Simulation summary

1. B2 YZn (Pm-3m): r2SCAN volume 22.6 Å³/atom; vs lab value: volume = 22.56 Å³/atom (diffraction)
2. CSi7 (Cm), under biaxial strain of +0.75% in the (001) plane: GFN1-xTB (tight binding) volume 19.0 Å³/atom
3. MgZn2O3 (Cmc2_1), under biaxial strain of +2% in the (010) plane: PBE volume 12.6 Å³/atom
4. RuCo3Si8 (Cmmm), -2.25% biaxial strain in the (001) plane: GFN1-xTB (tight binding) volume 14.1 Å³/atom